Simulation summary

According to a fit to the RPA's screening (on r2SCAN's bands), pyrochlore-type Sc$_{2}$Si$_{2}$O$_{7}$ has a range-separation parameter of 1.52 Å⁻¹.
According to r2SCAN meta-GGA, a neutral N vacancy in V2W10N13 (space group Pmm2) (N-rich) has an E$_{f}$ of 0.81 eV.
At the r2SCAN meta-GGA level, Mg1 Rb1 Sb1 (space group No. 63) shows a volume of 34.9 Å³/atom.
At the r2SCAN+D4 level, Te4 Ti1 V1 (space group No. 10) shows a maximum atomic magnetic moment μ$_{max}$ of 1.70 μB, a magnetic polarization J of 0.11 T, a Fermi-level spin polarization magnitude of 45 % and a ferromagnetic stabilization energy relative to the lowest competing magnetic order of 14 meV per magnetic atom.
At the r2SCAN meta-GGA level, the (11-21) surface of BaMnO2 (space group P3121) shows a surface energy per unit area of 0.91 J/m2.
At the r2SCANh level, K12Ti11RuS30 (space group P1) shows a ρ of 2.62 g/cm³.
At the r2SCAN meta-GGA level, N2 Sn1 Ta1(0001) (space group No. 194) shows a workfunction of 4.04 eV.
At the r2SCAN meta-GGA level, TlCaVO4 (space group Pnma) shows a magnetic moment of 0.00 μB/atom.
At the DFT (PBEsol) level, CuAl2-type Cr$_{2}$B shows a magnetic moment of 0.00 μB/atom.
At the r2SCAN meta-GGA level, Ca4 S3 Se2 Sn1 (space group No. 166) shows a ρ of 3.59 g/cm³, a decomposition energy (negative if stable) of 38 meV atom⁻¹ and an energy of cohesion of 4.55 eV per atom.
According to DFT (PBEsol), Ge3 Ni12 Ta1 (space group No. 123) has a magnetic moment of 0.00 μB/atom.
At the r2SCAN meta-GGA level, Hf2 N4 O1 Sc1 Sr2(10$\bar{1}$7) (space group No. 160) shows a surface energy per unit area of 1.06 J/m2.
According to r2SCAN+rVV10, Nd2 S1 Se2 (space group No. 62) has a volume of 25.8 Å³/atom.
According to r2SCAN meta-GGA, Au1 Fe1(110) (space group No. 129) has a workfunction of 4.69 eV.
At the r2SCAN meta-GGA level, Sn3 Zn1 Zr5 (space group No. 63) shows a volume of 21.7 Å³/atom.
At the HSE06 hybrid DFT level, B2 Ca1 O6 Sr2 (space group No. 12) shows a calculated E$_{g}$ (direct) of 5.66 eV, a ρ of 3.99 g/cm³ and a decomposition energy (negative if stable) of 10 meV atom⁻¹.
According to BEEF-vdW, on RPBE's structures, the (001) surface of La3SmInSbAs3 (space group P4/nmm) (slab: large) has an energy of adsorption E$_{ad}$ of hydrogen at the BEEF-vdW level of 0.82 eV, a CO adsorption energy (BEEF-vdW) of -0.54 eV and a ΔE_H* − ΔE_CO* (BEEF-vdW) of 1.36 eV.
At the HSE06 hybrid DFT level, a neutral vacancy on the selenium sublattice in Ag1 Al1 As2 Ca3 Se2 (space group No. 9) shows a change in total cell magnetization due to one vacancy of 0.00 μB.
According to a hydrogen-like model (on r2SCAN+rVV10's band mass), an interstitial hydrogen atom in Cd2 F6 Hg1 (space group No. 174) (remark: a hydrogen-like estimate) has a depth of the deepest CTL from the closest band edge (HSE06 hybrid functional) of 0.02 eV and a HSE06 donor level of H$_{i}$ below the conduction band minimum of 0.02 eV.
According to r2SCAN meta-GGA, H1 O13 P3 Yb5 (space group No. 173) has a ρ of 7.21 g/cm³ and an energy of cohesion of 5.65 eV per atom.
According to r2SCAN meta-GGA, Sr2MgRuSi2 (space group P4/nmm) has a K$_{0}$ of 52 GPa.
At the r2SCAN meta-GGA level, GdGa (space group Cmcm) shows a maximum atomic magnetic moment μ$_{max}$ of 7.25 μB, a magnetic polarization J of 1.83 T, a Fermi-level spin polarization magnitude of 16 % and a ferromagnetic stabilization energy relative to the lowest competing magnetic order of 6 meV per magnetic atom. Experiment gives it an ordered moment of 6.7 μB (for Gd, 3.6 K, neutron powder diffraction).
At the r2SCAN meta-GGA level, Ge7 Ti10 (space group No. 162) shows a volume of 15.9 Å³/atom.
According to r2SCAN meta-GGA, B1 Bi1 O3 (space group No. 148) has an E$_{f}$ of -1.83 eV per atom.